DFT results

Crystal; Space group; System; Method; Remark; Result; experimental value
BaAlGaO4; P1; -; DFT-LDA; -; atomic volume 14.8 Å³ per atom; -
Be3ZnTe4; P-43m; -; HSE06 hybrid DFT; -; "a 5.763 Å; crystal density 5.230 g/cm^3; nearest-neighbor distance averaged over all atoms 2.480 Å"; -
TiSTe; P-3m1, no. 164; -; SOGGA; -; density of states within about 0.2 eV of the Fermi energy 0.498 states/eV per atom; -
perovskite potassium metatantalate; -; uniaxially strained by +1.5% along [110], zero transverse strain; HSE06 hybrid DFT; -; calculated minimum direct band gap 4.055 eV; unstrained KTaO3 (Pm-3m): smallest direct gap = 4.35 eV (single crystal, spectroscopic ellipsometry)
ScSbNi₂O₆; R3, no. 146; (11-20) in-plane biaxial strain of -1.5%; PBEsol+U; not the ground state; magnetic moment per atom 0.40 μB per atom; -
ScGeSbTe₄; R3m, no. 160; -; DFT-LDA; -; atomic volume 28.5 Å³ per atom; -
Ta2WReP4; P-6m2; -; r2SCAN meta-GGA; -; electrical resistivity at 300 K 28.2 μΩ·cm; -
Sr₂ZnO₂Br₂; C2/m, no. 12; -; r²SCAN-L; -; atomic volume 22.0 Å³ per atom; -
NbVRu; I4mm, no. 107; -; DFT (PBEsol); -; θ_D from elastic constants 416.5 K; -
Mg₄IrRhSn₂; P-6m2, no. 187; -; HSE06 hybrid DFT; -; calculated energy band gap 0.00 eV; -
In4Se3S; R3m; +2% biaxial strain in the (0001) plane; r²SCAN+D3(BJ); -; lowest zone-centre optic mode frequency (negative when imaginary) 19.52 cm^-1; -
LuHfNO₂; I2₁2₁2₁, no. 24; -; DFT (PBEsol); -; reciprocal of the direction-averaged inverse hole effective mass 0.948 m_e; -
Al₅As₄Sb; I-4m2, no. 119; -; r2SCAN meta-GGA; doubtful; effective mass of electrons 0.35 m_e; -
W₅Mo₃; P4/mmm, no. 123; -; HSEsol+SOC; -; atomic volume 15.4 Å³ per atom; -
Ta2GaC MAX phase; P63/mmc; -2.4% biaxial strain in the (0001) plane; HSE06 hybrid DFT; -; calculated energy band gap 0.00 eV; -
Ba₂AgAuO₄; C2/m, no. 12; -; rev-vdW-DF2; -; lowest zone-centre optic mode frequency (negative when imaginary) 38.94 cm^-1; -
BaPdSn; P6₃/mmc, no. 194; -; vdW-DF-C09; without LO-TO splitting; highest optical phonon frequency at Γ 174 cm^-1; -
Na₂Rh; Fm-3m, no. 225; pressurized to 2 GPa; r2SCAN meta-GGA; doubtful: the run may have ended in a false, metastable or unconverged electronic or spin state; "a 6.537 Å; crystal density 3.539 g/cm^3; nearest-neighbor distance averaged over all atoms 2.831 Å; minimum first-shell coordination distance d_min of Na 2.831 Å; distance from sodium to the furthest atom in its first coordination sphere 2.831 Å; relative change in volume ΔV/V_0 -15.18 %"; -
AgGaSSe; I212121; on the lattice of AgInSSe; GW (G0W0 from r²SCAN); -; calculated minimum direct band gap 1.466 eV; AgGaSSe (alloy, I-42d): band gap = 2.33 eV (nanostructure, UV-vis absorption edge extrapolation)
NbSi4C5; I-4m2; -; DFT-LDA; -; calculated energy band gap 0.00 eV; -
Zr₃PdZn₂; P4/mmm, no. 123; -; WC; doubtful: it includes the strain energy of another functional's geometry; enthalpy of formation -0.40 eV/atom; -
SrRhGeSi₂; I4mm, no. 107; -; AM05; -; atomic volume 18.4 Å³ per atom; -
Sc₃S₂; R-3m, no. 166; shear strain of +6.75% between the [11-20] and [0001] directions; HSE12; -; calculated energy band gap 0.00 eV; -
GeSi7; I-42m; +2% biaxial strain in the (001) plane; r2SCAN meta-GGA; -; "elastic strain energy 8.781 meV atom⁻¹; average in-plane stress (tensile positive) 3.395 GPa"; -